Calculated properties

r2SCAN meta-GGA predicts that rhombohedral barium bismuthate (+0.75% biaxial strain parallel to (11-20)) (remark: doubtful: the cells may differ in a second way, such as a distortion that only some of them made, so their differences needn't come from the stated change) has an energy difference ΔE with respect to the unstrained lattice of -0.540 meV per atom.

DFT (PBEsol) gives In2Al5P3As4 [R3m] (-4.5% uniaxial strain along [0001]) (remark: doubtful) an ε(0) of 11.9.

r2SCAN meta-GGA gives BeCdGe₂Bi₄ [I-4] a lowest zone-centre optic mode frequency (negative when imaginary) of 32.77 cm-1.

r2SCAN+D4 gives sodium cyanide [Pnma] a V/N of 26.0 Å³ per atom.

r2SCAN meta-GGA gives Y4InZn [P4/mmm] a formation energy per atom of -0.33 eV/atom.

WC predicts that Ru₅Pt [P-6m2] has a DOS near EF (about ±0.2 eV) of 0.923 states/eV per atom.

DFT (PBEsol) predicts that MoPt2-type WPt₂ (under uniaxial strain of -2.25% in the [100] direction, other dimensions fixed) (remark: without LO-TO splitting) has a highest-frequency Γ mode without LO–TO splitting of 193 cm-1.

r2SCAN+D3(BJ)-ATM predicts that SrCa₃Te₃S [Amm2] (remark: doubtful) has an average electron effective mass of 0.36 m₀.

AM05 predicts that TaMo3CN [Imm2] has a DOS near EF (about ±0.2 eV) of 0.408 states/eV per atom.

r2SCAN meta-GGA predicts that post-perovskite magnesium metasilicate (-2% strain applied along the [010] axis) has a V/N of 8.0 Å³ per atom. When unstrained MgSiO3 (Pbca) is measured, the volume is 10.39 Å³/atom (diffraction).

AM05 predicts that Ti2Nb3Fe [R-3m] has a DOS near EF (about ±0.4 eV) of 0.933 states/eV per atom.

DFT (PBEsol) gives Nb₂Ni₄Al₃Ge₃ [I4/mmm] (under 10 GPa pressure) a calculated band gap Eg of 0.00 eV.